Calculated properties

With HSE06@PBE, we obtain for trigonal Se (space group P3221) a calculated widest DOS gap near the Fermi level E_F of 1.038 eV and a calculated occupied-unoccupied gap of 1.038 eV. Experiment gives it a band gap of 1.8 eV (grey (trigonal)).
With HSE06@PBE, we obtain for neutral Ge_Sn in ordered Sn0.5Ge0.5O2 (space group Cmmm, No. 65) (24-site supercell) a calculated widest DOS gap near the Fermi level E_F of 2.453 eV and a calculated occupied-unoccupied gap of 2.453 eV.
Calculations on Al4SnO8 (space group C2/m, No. 12) with HSE06@PBE yield a calculated widest DOS gap near the Fermi level E_F of 5.399 eV and a calculated occupied-unoccupied gap of 5.399 eV.
Calculations on neutral Cu_i in chalcopyrite zinc germanium phosphide (space group I-42d, No. 122) (32-site supercell) with r2SCAN meta-GGA yield a calculated widest DOS gap near the Fermi level E_F of 0.931 eV and a calculated occupied-unoccupied gap of 0.000 eV. When undoped ZnGeP2 (I-42d) is measured, the band gap is 2.0 eV (single crystal, absorption edge and electroreflectance).
With DFT (PBEsol), we obtain for Al_Si in ordered Ge0.75Si0.25 (space group R3m, No. 160) (1 in every 7 substituted) a calculated widest DOS gap near the Fermi level E_F of 0.210 eV and a calculated occupied-unoccupied gap of 0.000 eV.
Calculations on monoclinic WO3 (space group P21/c) with HSE06 hybrid DFT yield a calculated widest DOS gap near the Fermi level E_F of 2.807 eV and a calculated occupied-unoccupied gap of 2.807 eV. Experimentally, it has a band gap of 2.8 eV (n-type).
Calculations on TlVC2 (space group R3m, No. 160) with WC yield a calculated widest DOS gap near the Fermi level E_F of 0.325 eV and a calculated occupied-unoccupied gap of 0.325 eV.
With WC, we obtain for neutral V_Mg (site 2 of 3) in Mg3CdZn2O6 (space group P3m1, No. 156) (36-site supercell) a calculated widest DOS gap near the Fermi level E_F of 0.909 eV and a calculated occupied-unoccupied gap of 0.000 eV.
With DFT (PBE), we obtain for neutral V_Zn in ZnO (zinc oxide) (36-site supercell) (remark: doubtful: the moment doesn't fit the electron count, so bands are partly filled on this k-mesh) a calculated widest DOS gap near the Fermi level E_F of 0.924 eV and a calculated occupied-unoccupied gap of 0.000 eV. As measured, undoped ZnO (P63mc) has a band gap of 3.2 eV (300 K).
Calculations on Sb_Se in ordered MgTe0.25Se0.75 (space group P-43m, No. 215) (1 in every 12 substituted) with DFT-LDA yield a calculated widest DOS gap near the Fermi level E_F of 1.049 eV and a calculated occupied-unoccupied gap of 0.000 eV.
Calculations on Sr2H3I (space group P-3m1, No. 164) with HSE06 hybrid DFT yield a calculated widest DOS gap near the Fermi level E_F of 2.971 eV and a calculated occupied-unoccupied gap of 2.971 eV.
Calculations on a neutral Y vacancy in YTaO4 (space group P21) (24-atom cell) with PBE0@PBE yield a calculated widest DOS gap near the Fermi level E_F of 3.227 eV, a calculated occupied-unoccupied gap of 2.162 eV, a net spin magnetic moment per cell of 1 μ_B and a largest on-site spin moment of 0.239 μ_B. In the lab, YTaO4 (P2/c) shows an optical gap of 5.1 eV (at an unstated temperature, from absorption and luminescence, on a powder).
With HSE06@PBE, we obtain for neutral Si_i in ordered Ge2.5Si0.5N4 (space group I-4, No. 82) (28-site supercell) a calculated widest DOS gap near the Fermi level E_F of 1.975 eV and a calculated occupied-unoccupied gap of 1.975 eV.
Calculations on monoclinic NaOH (space group P21/m) (under +0.75% of biaxial strain in the (010) plane) with DFT (PBEsol) yield a calculated widest DOS gap near the Fermi level E_F of 2.925 eV and a calculated occupied-unoccupied gap of 2.925 eV.
With HSEsol, we obtain for Al substituting for Hf (site 1 of 2) in Hf3SnO8 (space group Immm) (1 in 6) a calculated widest DOS gap near the Fermi level E_F of 3.532 eV, a calculated occupied-unoccupied gap of 0.411 eV, a net spin magnetic moment per cell of 0.998 μ_B and a largest on-site spin moment of 0.253 μ_B.
Calculations on spinel CdGa2O4 (space group Fd-3m) with PBE0@PBE yield a calculated widest DOS gap near the Fermi level E_F of 3.764 eV and a calculated occupied-unoccupied gap of 3.764 eV. When CdGa2O4 (Fd-3m) is measured, the band gap is 3.5 eV (powder, diffuse reflectance).
Calculations on B substituting for C (site 3 of 5) in SiC (space group P3m1) (1 in 20) with DFT (PBE) yield a calculated widest DOS gap near the Fermi level E_F of 1.168 eV and a calculated occupied-unoccupied gap of 0.000 eV. Experimentally, undoped SiC (6H, P63mc) has a band gap of 3.0 eV (indirect).
Calculations on a neutral Si-on-Ge antisite (site 1 of 5) in SiGe (space group Cm) (30-atom cell) with DFT (PBE) yield a calculated widest DOS gap near the Fermi level E_F of 0.660 eV and a calculated occupied-unoccupied gap of 0.660 eV. In experiments on Si0.5Ge0.5 (alloy, amorphous), the optical gap is 1.45 eV (film, hydrogenated a-Si,Ge:H, about 50 at.% Ge, glow discharge, Tauc plot).
Calculations on GeSi11 (space group Pmm2, No. 25) with HSE06 hybrid DFT yield a calculated widest DOS gap near the Fermi level E_F of 1.173 eV and a calculated occupied-unoccupied gap of 1.173 eV.
Calculations on O_F in PbFCl (space group P63/mmc, No. 194) (with 12.5% oxygen) with DFT (PBE) yield a calculated widest DOS gap near the Fermi level E_F of 2.743 eV and a calculated occupied-unoccupied gap of 0.402 eV. When undoped PbFCl (P4/nmm) is measured, the optical gap is 4.59 eV (single crystal, transmission edge).
With HSE06@PBE, we obtain for neutral V_Si in Si2GeO6 (space group C2, No. 5) (36-site supercell) a calculated widest DOS gap near the Fermi level E_F of 2.466 eV, a calculated occupied-unoccupied gap of 1.327 eV, a net spin magnetic moment per cell of 2 μ_B and a largest on-site spin moment of 0.487 μ_B.
With HSE06 hybrid DFT, we obtain for ordered Hf0.5Zr0.5Se2 (space group P-3m1, No. 164) a calculated widest DOS gap near the Fermi level E_F of 0.720 eV and a calculated occupied-unoccupied gap of 0.720 eV.
With HSE03, we obtain for In substituting for Zn (site 1 of 3) in MgZn3O4 (space group P3m1) (16.7% In) a calculated widest DOS gap near the Fermi level E_F of 0.422 eV and a calculated occupied-unoccupied gap of 0.000 eV. Experiment gives MgZn3O4 (alloy, P63mc) a band gap of 3.83 eV (film, optical absorption).
With DFT (PBE), we obtain for neutral Hf_i in ordered Hf0.5Zr0.5O2 (space group P-4m2, No. 115) (24-site supercell) a calculated widest DOS gap near the Fermi level E_F of 1.927 eV and a calculated occupied-unoccupied gap of 1.138 eV.